Calculated properties

- BaCu2TiS3Se [P1]: GGA-PBEsol atomic volume 22.5 Å^3/atom
- LaRu₂Cu₂C [#123]: GGA-PBEsol atomic volume 14.9 Å^3/atom
- D022 VPt₃ [#139], +0.75% strain applied along the [110] axis: SOGGA11 atomic volume 14.8 Å^3/atom [measured: unstrained VPt3 (I4/mmm): volume 14.36 Å³/atom (diffraction)]
- ScTi2Nb3Mo3Ga3 [Cmm2]: r²SCAN atomic volume 16.5 Å^3/atom
- Cu3Au-type TaIr₃: r²SCAN atomic volume 14.8 Å^3/atom [measured: volume 14.67 Å³/atom (diffraction)]
- Au₂ZnSiS₄ [#31]: r²SCAN+rVV10 atomic volume 20.4 Å^3/atom
- Ag2ZnGeTe4 [I-4]: MACE-MPA-0 (machine-learned potential) atomic volume 31.7 Å^3/atom
- Ta₂TiIr [#225]: mBEEF atomic volume 15.7 Å^3/atom
- In₄Ga₃As₇ [#160]: PET-OMAD-S (machine-learned potential) atomic volume 25.9 Å^3/atom
- L12 TiIr3 [Pm-3m]: r²SCAN atomic volume 14.3 Å^3/atom [measured: volume 14.21 Å³/atom (diffraction)]
- LaC₃O₆H₃ [#160]: TM atomic volume 10.5 Å^3/atom
- triclinic La₂W₂O₉: GGA-PBEsol atomic volume 13.3 Å^3/atom [measured: volume 13.37 Å³/atom (293 K, diffraction)]
- Bi₄Te₃ [#166]: GFN1-xTB (tight binding) atomic volume 31.4 Å^3/atom
- SrCaZnN₂ [#107]: MS1 atomic volume 17.8 Å^3/atom
- Ga₂Ge₂O₇ [#12]: GGA-PBEsol atomic volume 11.4 Å^3/atom
- ZrTi₂S₂Se₄ [#156]: LDA atomic volume 20.5 Å^3/atom
- δ-Pd₂Al₃ [#164]: HSE06 atomic volume 15.9 Å^3/atom
- Zr₂TaRu₆Zn₃ [#65]: HSE12s atomic volume 14.9 Å^3/atom
- Ca₂ZnN₂ [#12]: GGA-PBEsol atomic volume 16.0 Å^3/atom [measured: Ca2ZnN2 (I4/mmm): volume 16.26 Å³/atom (diffraction)]
- LaIr₂B₂C [#139]: r²SCAN atomic volume 13.1 Å^3/atom
- ScNiRh₂B₂ [#66]: r²SCAN-L atomic volume 12.0 Å^3/atom
- ZrPd₂P₂ [#164]: HSEsol atomic volume 16.0 Å^3/atom
- NbAuAl [P63/mmc]: LDA atomic volume 16.1 Å^3/atom
- Ta₂NbGe₆ [#21]: LDA atomic volume 15.5 Å^3/atom
- InAlP₂ [#122], +1.5% isotropic strain within the (001) plane: GGA-PBEsol atomic volume 23.0 Å^3/atom
- bismuth sulfobromide (BiSBr) [#11], +1.6% isotropic strain within the (100) plane: SCAN+rVV10 atomic volume 30.4 Å^3/atom [measured: unstrained BiSBr (Pnma): volume 26.00 Å³/atom (diffraction)]
- LaGeNO2 [Imma]: GGA-PBEsol atomic volume 11.5 Å^3/atom
- VInSbF6 [P3]: GGA-PBEsol (remark: doubtful: two programs disagree under PBEsol) atomic volume 17.5 Å^3/atom
- Pt₃Rh [#221]: HSE12s+SOC atomic volume 14.6 Å^3/atom
- B19 WIr [#51], -1.5% isotropic strain within the (010) plane: GGA-PBEsol atomic volume 14.4 Å^3/atom [measured: unstrained WIr (Pmma): volume 14.78 Å³/atom (diffraction)]
- chalcopyrite AgGaS2 [I-42d], -4.5% biaxial strain in the (001) plane: GGA-PBEsol atomic volume 20.3 Å^3/atom [measured: unstrained AgGaS2 (I-42d): volume 21.15 Å³/atom (diffraction)]
- AuNO₂F₆ [#10], under 1.5 GPa: r²SCAN+D3(BJ) atomic volume 12.1 Å^3/atom